Calculated properties

Calculations on cesium carbonate (P21/c, No. 14) with optB88-vdW yield a formation energy from the elements of -1.93 eV per atom. As measured, Cs2CO3 (P21/c) has a formation enthalpy of -1139.7 kJ/mol (298 K).
With DFT-r2SCAN, we obtain for silver phosphate (P-43n, No. 218) a formation energy from the elements of -1.19 eV per atom. In experiments on it, the formation enthalpy is -1005 kJ/mol (298 K).
Calculations on vacancy-ordered layered perovskite cesium bismuth bromide with r2SCAN+D3 yield a formation energy from the elements of -1.43 eV per atom.
Calculations on Au2HfAl (Fm-3m, No. 225) with vdW-DF-cx yield a formation energy from the elements of -0.54 eV per atom.
Calculations on dolomite (calcium magnesium carbonate) with DFT-HSE06 yield a formation energy from the elements of -2.24 eV per atom. Experimentally, it has a formation enthalpy of -2329.9 kJ/mol (dolomite, 298.15 K).
With BLYP, we obtain for garnet-type Co3Al2Si3O12 a formation energy from the elements of -2.25 eV per atom.
With PBE+D3, we obtain for Ni2ZrSn (Fm-3m, No. 225) a formation energy from the elements of -0.56 eV per atom.
Calculations on antifluorite potassium telluride with optB86b-vdW yield a formation energy from the elements of -1.06 eV per atom.
Calculations on tetragonal CsAuBr3 perovskite (I4/mmm, No. 139) with DFT-r2SCAN yield a formation energy from the elements of -1.05 eV per atom.
Calculations on hexagonal MnPtGa (P63/mmc) with optB88-vdW yield a formation energy from the elements of -0.41 eV per atom.
With r2SCAN+D3, we obtain for UN (Fm-3m) a formation energy from the elements of -1.52 eV per atom. As measured, it has a formation enthalpy of -69.5 kcal/mol (298 K).
Calculations on gadolinium monosilicide (Pnma, No. 62) with revPBE yield a formation energy from the elements of -0.79 eV per atom.
Calculations on thenardite-type silver sulfate with HSE06+D3 yield a formation energy from the elements of -0.93 eV per atom. When it is measured, the formation enthalpy is -715 kJ/mol (orthorhombic, 298 K).
Calculations on C14 TiMn2 with RPBE yield a formation energy from the elements of -0.25 eV per atom. As measured, it has a formation enthalpy of -87 kJ/mol (give or take 0.023, at 298 K, by drop calorimetry).
With DFT-r2SCAN, we obtain for Ca5(BO3)3F (Cm, No. 8) a formation energy from the elements of -3.23 eV per atom.
Calculations on Si2ON2 (Cmc21) with PBE+D3 yield a formation energy from the elements of -1.67 eV per atom. In the lab, it shows a formation enthalpy of -887.5 kJ/mol (sinoite, 298.15 K).